Simulation summary

crystal & symmetry & functional & result & observed \\
\hline
EuCo$_2$Si$_2$ & I4/mmm & DFT-r2SCAN & μ_0M_s 1.05 T; spin polarisation at the Fermi level 47 % & - \\
LiAc$_2$MoO$_6$ & P2$_1$/c & r²SCAN+U & μ_0M_s 0.089 T & - \\
Mg$_2$TiPt$_3$ & P4/mmm & DFT-r2SCAN & μ_0M_s 0.082 T; spin polarisation at the Fermi level 26 % & - \\
MoCoNi$_3$ & Cm & DFT-r2SCAN & μ_0M_s 0.44 T; spin polarisation at the Fermi level -59 % & - \\
monoclinic MgNiFe4O8 & No. 12 & r²SCAN+U & μ_0M_s 0.16 T & MgNiFe4O8 (alloy, Fd-3m): saturation moment per atom = 0.2132 μB (nanostructure, 5 K, SQUID saturation magnetization) \\
Co14NiPd & Amm2 & DFT-r2SCAN & μ_0M_s 1.74 T; spin polarisation at the Fermi level -70 % & - \\
neptunium(IV) selenite & P2$_1$/c & DFT-r2SCAN & μ_0M_s 0.26 T & - \\
triclinic Cu2AlCl6 & No. 2 & r²SCAN+U+rVV10 & μ_0M_s 0.054 T & - \\
La8Ru2C & C2/m & DFT-r2SCAN & μ_0M_s 0.009 T; spin polarisation at the Fermi level -22 % & - \\
Hf2Cr3Ir & P63/mmc & DFT-r2SCAN & μ_0M_s 0.19 T; spin polarisation at the Fermi level 6 % & - \\
Hf & Fmm2 & DFT-r2SCAN & μ_0M_s 0.074 T; spin polarisation at the Fermi level 9 % & - \\
SrCa2LaCo & P4/mmm & DFT-r2SCAN & μ_0M_s 0.039 T; spin polarisation at the Fermi level -10 % & - \\
Co$_2$NiRh$_3$ & Cmmm & DFT-r2SCAN & μ_0M_s 1.21 T; spin polarisation at the Fermi level -54 % & - \\
KIrCl$_6$ & F$\bar{4}$3m & r²SCAN+rVV10 & μ_0M_s 0.11 T; spin polarisation at the Fermi level -100 % & - \\
Hf$_2$MnCo$_5$B$_2$ & P4/mbm & DFT-r2SCAN & μ_0M_s 0.56 T; spin polarisation at the Fermi level 56 % & - \\
Hg$_2$CrTa$_2$S$_6$ & C2/m & r²SCAN+rVV10 & μ_0M_s 0.092 T; spin polarisation at the Fermi level -86 % & - \\